Computed values

Compound  Symmetry  Case  Theory  Remark  Result  experiment
MgScAlO₄  R3m  (0001) plane strained biaxially by +0.5%  PBE  -  lowest zone-centre optic mode frequency (negative when imaginary) 139.7 cm^-1; average electronic part of the relative permittivity 3.664; long-wavelength refractive index n∞ averaged over polarisation directions 1.914; birefringence (ne − no) -0.116  unstrained MgScAlO4 (YbFe2O4 type, R-3m): refractive index 1.8409 (single crystal, at 589 nm, in the basal plane, variable angle spectroscopic ellipsometry)
Al₃PAs₂  P3m1  -  PBE+D2  -  harmonic average of the effective mass of holes over crystal directions 0.279 mₑ  -
In₅NAs₄  R3m  -  SCAN  -  density of states N(E) averaged over approximately EF ± 0.2 eV 0.075 states/eV per atom  -
zinc-blende Si₀.₅Ge₀.₅  -  (001) plane strained biaxially by -1%  MACE-MPA-0 (machine-learned potential)  -  mean atomic volume 21 Å^3/atom  -
SrZn₂N₂  P-3m1  -  PBE  -  unit-cell parameter a 3.572 Å; c 6.279 Å; density 5.897 g/cm³; mean nearest-neighbour distance 2.257 Å  -
tetragonal BaTiO₃  P4mm  -  PBEsol  doubtful  effective mass of electrons 0.59 mₑ  electron mass 6.5 m_e (n-type)
CuAu-ordered InGaP2  P-4m2  +1.5% biaxial strain in the (001) plane  PBE  doubtful  static k value 15  -
ordered PtS₀.₅Se₀.₅  P-6m2  at the lattice parameters of Ni₂SSe  PBEsol  -  lowest zone-centre optic mode frequency (negative when imaginary) 81.89 cm^-1  -
RbLaAu₄O₈  I-4  (001) plane strained biaxially by -3.6%  PBEsol  doubtful: the k-points may have missed a band edge, or a crossing of bands  effective mass of electrons 1.21 mₑ  -
cubic perovskite SrZrO₃  -  -  PBEsol  -  calculated direct gap Eg,dir 3.562 eV  -
Ge3S2Se4  -  sheet, on the lattice of Sn3S2Se4  PBEsol  -  mean nearest-neighbour distance 2.544 Å; z_max − z_min of the atomic positions 2.894 Å; ⟨d⟩ from the Ge site to its 6 NNs 2.576 Å  -
Ta₃C₂  R3m  -  LDA  -  mean atomic volume 12 Å^3/atom  -
YScAl2N4  C2  -  PW91  -  mean atomic volume 11 Å^3/atom  -
2H-Ge  -  -  PBEsol  without LO-TO splitting  highest Γ-point phonon frequency 286 cm^-1  highest zone-centre phonon 299 cm⁻¹ (4-layer polytype, powder, Raman)
LaIr2Si2  I4/mmm  -  PBE  -  density of states N(E) averaged over approximately EF ± 0.2 eV 0.383 states/eV per atom  -
Y₂Mn₃Ge₅  Ibam  -  PBE  -  mean atomic volume 17 Å^3/atom  -
Fe₂IrB₂  Pnnm  -  PBE  -  enthalpy of formation -0.3 eV atom⁻¹  -
GePbC₂  R3m  -  r2SCAN+rVV10  -  density of states N(E) averaged over approximately EF ± 0.2 eV 0.338 states/eV per atom; average Fermi velocity 5.021 10⁵ m/s  -
KScSn₂O₆  Amm2  at the lattice parameters of KScTi₂O₆  PBE  -  harmonic average of the effective mass of holes over crystal directions 1.531 mₑ  -
LaLuF6  P2/m  +2.4% uniaxial strain along [010]  PBE  -  strain-induced change in total energy 2.333 meV/atom; σ (uniaxial, tension positive) 2.325 GPa  -
HfSn₃S₈  P4/mmm  under 5 GPa  r²SCAN  -  density of states N(E) averaged over approximately EF ± 0.4 eV 0.557 states/eV per atom  -
ordered YSc₀.₅In₀.₅N₂  R3m  -  PBEsol  -  harmonic average of the effective mass of holes over crystal directions 0.421 mₑ  -
ordered Sn₀.₅Si₀.₅O₂  I4₁/amd  -  PBE  -  enthalpy of formation -2.0 eV atom⁻¹  -
NiV₂  Fm-3m  -  SevenNet-l3i5 (machine-learned potential)  without LO-TO splitting  highest Γ-point phonon frequency 287 cm^-1  -